At the LDA level, Cu2GaAlSe2S2 (space group P1) shows a formation energy of -0.68 eV per atom. At the MGGAC level, Ti2Pt2GeSi (space group R3m) shows a mean electron effective mass of 0.58 electron masses. At the MS-PBEl level, rhombohedral CoIr$_3$Sb$_4$Te$_4$ (space group R3) shows a volume of 21.4 Å³ per atom. At the r2SCAN level, Mg3BN3 (space group P63/mmc) (+0.8% biaxial strain in the (10-10) plane) shows an energy relative to the unstrained cell of 0.961 meV/atom and a mean in-plane stress, positive in tension of 1.546 GPa. At the HSE06 level, cubic HfRuRhGa (space group F-43m) shows a formation energy of -1.07 eV per atom. At the PBEsol level, trigonal Ga$_4$P$_2$AsSb (space group P3m1) (+2% uniaxial deformation along [1-100]) shows an energy relative to the unstrained cell of 2.517 meV/atom and a uniaxial stress, positive in tension of 1.988 GPa. At the PBEsol level, rhombohedral MgCd$_4$S$_2$Se$_3$ (space group R3m) (-3% uniaxial deformation along [0001]) shows a lowest optical phonon at the zone centre (negative if imaginary) of 24.44 cm⁻¹. At the HSE06 level, tetragonal MgNa$_2$SiSe$_4$ (space group I-42m) (using the MgAg$_2$SiSe$_4$ cell parameters) (remark: without LO-TO splitting) shows a highest zone-center phonon frequency of 448 cm⁻¹. According to optB88-vdW, Rb2KTcO4 (space group I-4) has a volume of 20.0 Å³ per atom. According to PBEsol, monoclinic Sc$_4$AsSbPBi (space group P2/m) has a volume of 22.2 Å³ per atom. According to HSE06, tetragonal CaGaAlS$_4$ (space group P4/nbm) (using the SrGaAlS$_4$ cell parameters) has a lowest optical phonon at the zone centre (negative if imaginary) of 52.72 cm⁻¹. At the r2SCAN level, layered hexagonal MgMoN$_2$ (+6.75% shear deformation between [0001] and [11-20]) shows a computed band gap of 0.79 eV. According to SevenNet-l3i5 (machine-learned potential), tetragonal Ti$_4$AuIn$_3$ (space group P4/mmm) has a bulk modulus of 106 GPa. According to HSE06, cubic VPd$_3$ (space group Pm-3m) (ε$_{biax}$ = +1.6% in the (111) plane) (remark: not the ground state; without LO-TO splitting) has a highest zone-center phonon frequency of 193 cm⁻¹. At the PBEsol level, trigonal CaScAu$_2$Pb$_2$ (space group P-3m1) (remark: doubtful: it relaxed to a cell whose proportions differ from the given one's by over 8%) shows an elastic constant C33 of 56.72 GPa, an elastic constant C44 of 21.96 GPa, a Poisson's ratio (Hill average) of 0.365, a longitudinal speed of sound in a polycrystal of 2.774 km/s, a transverse speed of sound in a polycrystal of 1.278 km/s and an elastic Debye temperature of 150.1 K. According to PET-MAD-S 1.6 (machine-learned potential), trigonal RbNaCdF$_6$ (space group P312) has a bulk modulus of 22 GPa. At the EAM (force field) level, cubic ZrTiMoPd (space group F-43m) shows a bulk modulus of 161 GPa. According to r2SCAN0+SOC, rhombohedral BeCd$_2$Zn$_5$S$_8$ (space group R3m) has a computed smallest direct gap of 3.656 eV. At the PBEsol level, orthorhombic ScSn$_2$TaO$_6$ (space group Amm2) shows a static dielectric constant of 39.3. According to PET-OMat-S (machine-learned potential), rhombohedral TiAlH$_6$ (space group R-3) (remark: doubtful: it relaxed to a cell whose proportions differ from the given one's by over 8%) has a volume of 8.6 Å³ per atom. According to PET-OMat-S (machine-learned potential), orthorhombic Li$_2$VI$_3$F (space group Immm) (remark: without LO-TO splitting) has a highest zone-center phonon frequency of 469 cm⁻¹. At the r2SCAN level, BeCdGeS3O (space group P1) (+2% biaxial strain in the (010) plane) shows a longest distance from Be to its first shell of neighbours of 1.581 Å and a strain normal to the (010) plane of -1.557 %. According to HSE06, wurtzite CdO has a volume of 16.3 Å³ per atom. As measured, CdO (Fm-3m) has a volume of 12.94 Å³/atom (diffraction). At the HSEsol level, trigonal CaAu$_2$Se$_2$ (space group P-3m1) (remark: doubtful: the k-points may have missed a band edge, or a crossing of bands) shows a computed smallest direct gap of 0.201 eV. According to r2SCAN, wurtzite-derived Mg2SbN3 (space group Cmc21) (-0.8% uniaxial strain along [001]) has a lowest optical phonon at the zone centre (negative if imaginary) of 140.8 cm⁻¹, a mean lattice thermal conductivity at 300 K of 41.95 W/(m K) and a mean lattice thermal conductivity at 300 K with a single isotope of each element of 43.53 W/(m K). At the HSE06+D3 level, GeSe2O8 (space group C2/m) (remark: doubtful: it relaxed to a cell whose proportions differ from the given one's by over 8%) shows a computed band gap of 4.85 eV. At the HSE06 level, rhombohedral Li$_7$TaO$_6$ (space group R3) (ε$_{biax}$ = -2.4% in the (0001) plane) shows a computed smallest direct gap of 6.021 eV. At the r2SCAN level, tetragonal HfThCl$_8$ (space group I-4m2) shows a hole mass (harmonic mean over directions) of 1.105 m_e and a highest zone-centre vibration of the computed cell of 348.2 cm⁻¹. According to HSE06, orthorhombic Zr$_2$TaNbGe$_2$ (space group Immm) (+3% equibiaxial strain in (001), other strain components zero) has a density of states within about 0.2 eV of the Fermi level of 0.376 states/eV per atom, an energy relative to the unstrained cell of 36.61 meV/atom and a mean in-plane stress, positive in tension of 9.841 GPa. At the optB88-vdW level, MgZnCdSe2Te (space group P1) (remark: doubtful: it includes the strain energy of another functional's geometry) shows a formation energy of -0.78 eV per atom. At the r2SCAN level, trigonal Fe$_2$Ga$_2$S$_5$ (space group P-3m1) (-1.2% uniaxial deformation along [11-20]) (remark: not the ground state) shows a net magnetic moment of 0.89 μB per atom. At the evGW0@PBEsol level, BeZn3S4 (space group P-43m) shows a computed smallest direct gap of 4.148 eV.